PET-MAD-S 1.6+D3(BJ) (machine-learned potential) predicts that ZnCdSSe (space group R3m) has a cell volume per atom of 23.6 Å3/atom.
MACE-MPA-0 (machine-learned potential) gives AlScGaInO$_6$ (space group Cm) (+0.75% (001) biaxial strain) a cell volume per atom of 12.3 Å3/atom.
r2SCAN predicts that trigonal Se (space group P3221) has a cell volume per atom of 29.1 Å3/atom. Experiment gives it a volume of 27.10 Å³/atom (diffraction).
PET-MAD-S 1.6+D3(BJ) (machine-learned potential) predicts that ZnCdSeTe (space group Pm) (-1% (001) biaxial strain) has a cell volume per atom of 27.7 Å3/atom.
r2SCAN predicts that ordered W$_{0.5}$Mo$_{0.5}$O$_3$ (space group Imma) has a cell volume per atom of 14.1 Å3/atom.
LAK predicts that ordered In$_{0.5}$Ga$_{0.5}$Sb (space group P3m1) has a cell volume per atom of 34.1 Å3/atom.
PBEsol predicts that HfW2CN2 (space group P3m1) (at 9 GPa) has a cell volume per atom of 10.3 Å3/atom.
rigid-ion Morse (force field) gives TiSi$_2$O$_6$ (space group C2) (under 5 GPa) a cell volume per atom of 12.6 Å3/atom.
MACE-MPA-0 (machine-learned potential) gives Ni$_2$Pt$_3$Fe$_5$ (space group P4/mmm) (under 10 GPa) a cell volume per atom of 12.6 Å3/atom.
SevenNet-0 (machine-learned potential) predicts that Li2FeNiO4 (space group I-4m2) (+0.8% biaxial strain in the (110) plane) has a cell volume per atom of 9.1 Å3/atom.
PBE+U gives Al$_7$Ga$_4$PrEu$_2$ (space group Immm) a cell volume per atom of 20.7 Å3/atom.
Stillinger-Weber (force field) gives Zn2SSe (space group P-4m2) (P-4m2 order with 33% unlike pairs) a cell volume per atom of 21.3 Å3/atom.